Computed values

Calculations on CoSn<sub>2</sub> (cobalt distannide) in I4/mcm, No. 140 with r²SCAN yield an atomic volume of 18 Å³ per atom. Experiment gives CoSn2 (I4/mcm) a volume of 18.42 Å³/atom (diffraction). Calculations on IrNaSSe in R3m, No. 160 with PET-OMAD-S (machine-learned potential) yield an atomic volume of 19 Å³ per atom. Calculations on Ru<sub>2</sub>VZn in P4/mmm, No. 123 (-0.5% uniaxial strain along [110]) with GGA-PBEsol yield an atomic volume of 13 Å³ per atom. With r²SCAN, we obtain for Mo<sub>3</sub>Ru<sub>4</sub>Ti in P-6m2, No. 187 an atomic volume of 15 Å³ per atom. With HSE, we obtain for Cu<sub>4</sub>MnSe<sub>4</sub> in I-42m, No. 121 an atomic volume of 20 Å³ per atom. With r²SCAN, we obtain for AlCu<sub>6</sub>Ga<sub>2</sub>Mg<sub>3</sub> in C2/m, No. 12 an atomic volume of 14 Å³ per atom. Calculations on Ge<sub>4</sub>PdPt<sub>3</sub>Ti<sub>4</sub> in P-43m, No. 215 with PET-MAD-S 1.6 (machine-learned potential) yield an atomic volume of 17 Å³ per atom. Calculations on baddeleyite-type titanium dioxide with r²SCAN yield an atomic volume of 10 Å³ per atom. Experimentally, it has a volume of 8.68 Å³/atom (diffraction). Calculations on Al<sub>2</sub>GeMgN<sub>4</sub> in I-42m, No. 121 with GGA-PBEsol yield an atomic volume of 11 Å³ per atom. With PET-OMat-S (machine-learned potential), we obtain for AgBaBr<sub>6</sub>CaNa in R3, No. 146 an atomic volume of 34 Å³ per atom. Calculations on SrMg2As2 in P-3m1 with GGA-PBEsol yield an atomic volume of 25 Å³ per atom. With Stillinger-Weber (force field), we obtain for Cd<sub>2</sub>Hg<sub>2</sub>Se<sub>3</sub>Te in Pm, No. 6 an atomic volume of 29 Å³ per atom. Calculations on AuKSe in Cmcm, No. 63 with r²SCAN yield an atomic volume of 30 Å³ per atom. Experiment gives it a volume of 29.27 Å³/atom (diffraction). Calculations on Al<sub>4</sub>CuIr<sub>2</sub> in R-3m, No. 166 with GGA-PBEsol yield an atomic volume of 15 Å³ per atom. With vdW-DF-cx, we obtain for CuRh<sub>2</sub>Zr in P4/mmm, No. 123 an atomic volume of 15 Å³ per atom. Calculations on alpha-cristobalite silica with r²SCAN yield an atomic volume of 14 Å³ per atom. In experiments on SiO2 (P41212), the volume is 14.27 Å³/atom (diffraction).